Calculated properties

Task: estimate the r²SCAN result for sylvanite (AuAgTe4) (-0.75% uniaxial strain along [010]).
Answer: volume 29.3 Å³ per atom
As measured, unstrained AuAgTe4 (P2/c) has a volume of 27.76 Å³/atom (diffraction).

Task: estimate the PET-MAD-S 1.6 (machine-learned potential) result for GaBPSb (space group P3m1) (+1.6% biaxial strain in the (10-10) plane, other dimensions held).
Answer: energy relative to the unstrained cell 6.883 meV/atom and mean in-plane stress, positive in tension 3.428 GPa

Task: estimate the r²SCAN result for Ga3PAs2 (space group Cmc21).
Answer: computed band gap 1.29 eV

Task: estimate the GGA-PBE result for Ti3Pt3Ge2Si (space group P3m1) (-1% biaxial strain in the (0001) plane).
Answer: volume 17.4 Å³ per atom